First-principles data

La12PdGa3 [Im-3m, cubic] by DFT (r2SCAN) -> enthalpy of formation -0.27 eV per atom
LiCaN [Pnma, orthorhombic] by r²SCAN+rVV10 -> enthalpy of formation -0.81 eV per atom [lab value: formation enthalpy = -0.749 eV/atom (powder, high-temperature oxide melt drop solution calorimetry)]
MgTi2Ir2Sn2 [I-42d, tetragonal] by DFT (r2SCAN) -> enthalpy of formation -0.69 eV per atom
Li2Si2O5 [Ccc2, orthorhombic] by r²SCAN+rVV10 -> enthalpy of formation -2.86 eV per atom [lab value: formation enthalpy = -602.5 kcal/mol, or -2.903 eV/atom (298 K, crystalline, from the elements)]